compound; symmetry; system; theory; remark; result; expt.
Pb2CdI6; P-31m; -2.25% biaxial strain in the (0001) plane; rVV10; -; lowest zone-centre optic mode frequency (negative when imaginary) 18.93 cm-1; -
Pt2SnPdSe8; P-1; -; r²SCAN+D3(BJ); -; average distance d_avg from Sn to the 6 nearest atoms 2.679 Å; -
LiZnP; P63mc; -; optPBE-vdW; -; mean atomic volume 15.6 Å3/atom; LiZnP (F-43m): volume 16.08 Å³/atom (diffraction)
ordered Sr0.5Ba0.5; Pm-3m; -; LDA; -; mean atomic volume 51.4 Å3/atom; -
LiZn2ScSe4; I-42m; at 1 GPa; PBEsol0; -; computed direct band gap 3.964 eV; -
MgRh2B2; I4/mmm; -; r²SCAN; -; "density of states within about 0.2 eV of the Fermi energy 0.129 states/eV per atom; intraband plasma frequency ω_p (isotropic average) 3.542 eV; ω_p (basal plane) 3.793 eV; unscreened plasma frequency along c 2.980 eV; direction-averaged ρλ 26.89 10⁻¹⁶ Ω m²; in-plane ρ_0 × λ (⊥ c) 23.89 10⁻¹⁶ Ω m²"; -
full-Heusler FeCo2Ga; -; -1.5% uniaxial strain along [111]; r²SCAN+SOC; -; "density of states within about 0.2 eV of the Fermi energy 0.374 states/eV per atom; maximum site-projected spin moment 2.905 μ_B; magnitude of the largest atomic orbital magnetic moment 0.040 μ_B"; -
La4YLiS8; I-4; -; GGA-PBEsol; -; "elastic stiffness c33 129.8 GPa; elastic stiffness c44 30.88 GPa; highest Gamma-point phonon wavenumber of the calculated cell 295.3 cm-1; Voigt-Reuss-Hill Poisson ratio ν_VRH 0.287; v_L (polycrystal) 4.953 km/s; aggregate shear-wave velocity V_S 2.707 km/s"; -
In2AlGaSe4; P1; -; GGA-PBEsol; -; "a 6.165 Å; cell parameter along the b axis 6.279 Å; c lattice constant 6.842 Å; ρ_calc 5.172 g/cm^3; ⟨d_NN⟩ 2.566 Å"; -
Ta4AgPd5; Cmmm; -; HSE12; -; density of states within about 0.2 eV of the Fermi energy 0.434 states/eV per atom; -
Sn6SSe3Te2; Pmm2; -; GGA-PBEsol; -; formation energy from the elements -0.38 eV per atom; -
SiO2; I41/amd; -; GGA-PBEsol; -; mean atomic volume 8.6 Å3/atom; SiO2 (P3121): volume 12.58 Å³/atom (diffraction)
Ga2Se3; Cm; -; evGW@r²SCAN; -; computed E_g 2.41 eV; Ga2Se3 (β, Cc): band gap 1.96 eV (300 K, indirect, electroabsorption)
Mg2ZnPb3Se3Te3; P31m; -; mTASK; -; CBM effective mass 0.28 m_e; -
RbCa2Cl5; Immm; at 4.5 GPa; r²SCAN; without LO-TO splitting; top zone-centre optical mode 309 cm-1; -
GeSi10C; P3m1; +1.5% biaxial strain in the (11-20) plane; MACE-MPA-0 (machine-learned potential); -; mean atomic volume 19.5 Å3/atom; -
ordered Mg0.5Hg0.5S; P3m1; -; DD-RSH-CAM; -; computed E_g 2.04 eV; -
SrSnSe2; R-3m; -; BEEF-vdW; -; lowest zone-centre optic mode frequency (negative when imaginary) 30.67 cm-1; -
Lu2Co2Al; Immm; -; GGA-PBEsol; -; "density of states within about 0.2 eV of the Fermi energy 0.748 states/eV per atom; modulus of rigidity (Hill average) 43.21 GPa; aggregate Young's modulus Y (VRH) 115.1 GPa; Voigt-Reuss-Hill Poisson ratio ν_VRH 0.332; v_L (polycrystal) 4.187 km/s; aggregate shear-wave velocity V_S 2.099 km/s"; -
TiMn2Ga; Fm-3m; -; r²SCAN; "doubtful; without LO-TO splitting"; top zone-centre optical mode 246 cm-1; -
Ba2Cu2STe2; C2/m; -; LC-ωPBE; -; computed E_g 6.07 eV; -
Ag2In2Zr2TeSe5; Pm; -; GGA-PBEsol; -; bulk modulus B 35 GPa; -
Y6MoO12; R-3; +3% uniaxial strain along [11-20], other dimensions held; GGA-PBEsol; -; "lowest zone-centre optic mode frequency (negative when imaginary) 91.20 cm-1; ⟨ε_∞⟩ 4.890; polarization-averaged long-wavelength refractive index 2.211"; -
Sr3AsCl3; Pm-3m; -; GGA-PBEsol; -; "hole effective mass (harmonic mean over directions) 0.355 m_e; modulus of rigidity (Hill average) 22.31 GPa; aggregate Young's modulus Y (VRH) 55.22 GPa; elastic stiffness c11 86.20 GPa; elastic stiffness c12 9.50 GPa"; -
Al2Se3; R-3c; -; r²SCAN; -; lowest zone-centre optic mode frequency (negative when imaginary) 115.6 cm-1; -
CsHF; C2/m; -0.75% uniaxial strain along [100]; GGA-PBEsol; -; computed E_g 5.65 eV; -
LiCd2AlSe4; I-42m; -; PET-MAD-S 1.6 (machine-learned potential); -; formation energy from the elements -1.02 eV per atom; -
HgPbS2; P-4m2; at 1.5 GPa; PBE0+SOC; -; lowest zone-centre optic mode frequency (negative when imaginary) 14.11 cm-1; -
V3W; Cmcm; -; r²SCAN; -; resistivity ρ at 300 K 19.8 uOhm cm; -
WHfS4; P-6m2; on the lattice of WMoS4; rVV10; -; density of states within about 0.2 eV of the Fermi energy 0.165 states/eV per atom; -
TaMoN; P4/nmm; -; r²SCAN; -; "ρ_calc 13.06 g/cm^3; ⟨d_NN⟩ 2.193 Å; a 3.076 Å; c lattice constant 7.821 Å; Ta-site bond length averaged over the 5 nearest neighbours 2.214 Å"; a = 3.081, c = 7.8 Å (Z phase, filled θ-CuTi type)
WPt5; P4/mmm; -; r²SCAN; -; computed E_g 0.00 eV; -